First-principles data

| Compound | Space group | System | Functional | Remark | Result | expt. |
|---|---|---|---|---|---|---|
| Cu₅Ca | F4̄3m | - | GGA-PBEsol | doubtful: two programs disagree under PBEsol | resistivity times mean free path, ρλ (mean over directions) 13.48 10⁻¹⁶ Ω m² | - |
| CaHg2ZnS4 | P3m1 | - | GGA-PBEsol | - | hole mass (harmonic mean over directions) 0.402 m_e; shear modulus (Hill average) 6.83 GPa; Young's modulus (Hill average) 19.68 GPa; elastic constant C11 73.30 GPa; elastic constant C12 46.17 GPa | - |
| ZnSrO₂ | P3₁21 | - | r²SCAN+D4 | - | volume 15.1 Å³/atom | ZnSrO2 (Pnma): volume = 13.90 Å³/atom (diffraction) |
| Mg₃Cd₄Se₂Te₅ | R3m | - | GGA-PBEsol | without LO-TO splitting | highest zone-center phonon 298 cm-1 | - |
| In₇PAs₆ | R3m | under uniaxial strain of +2% in the [112̄0] direction | GGA-PBEsol | without LO-TO splitting | highest zone-center phonon 307 cm-1 | - |
| NbMo3V8 | P-4m2 | - | r²SCAN | - | density of states within about 0.4 eV of the Fermi level 0.624 states/eV per atom; highest zone-centre vibration of the computed cell 426.8 cm⁻¹; energy of mixing from NbV2 and MoV2 in the Fd-3m structure -20.25 meV/atom | - |
| RuVNbC | P6̄m2 | - | HSE06 | - | calculated band gap 0.00 eV | - |
| AuBa₂N | R3m | - | GGA-PBEsol | - | hole mass (harmonic mean over directions) 0.924 m_e; shear modulus (Hill average) 16.69 GPa; Young's modulus (Hill average) 44.19 GPa; elastic constant C11 55.14 GPa; elastic constant C12 33.92 GPa | - |
| 2H-MoTe₂ | - | -1.5% [11̄00] uniaxial strain, lateral dimensions fixed | HSE06 | - | calculated smallest direct gap 1.476 eV | unstrained MoTe2 (P63/mmc): smallest direct gap = 1.06 eV (spectroscopic ellipsometry) |
| MgPd2Ga | P4/mmm | - | GGA-PBEsol | - | bulk modulus 136 GPa | - |
| MoK₂OBr₅ | I4mm | - | HSE06 | - | largest spin moment on one atom 0.485 μB | - |
| Cu₃Au₂ | I4/mmm | - | HSE06 | - | calculated band gap 0.00 eV | - |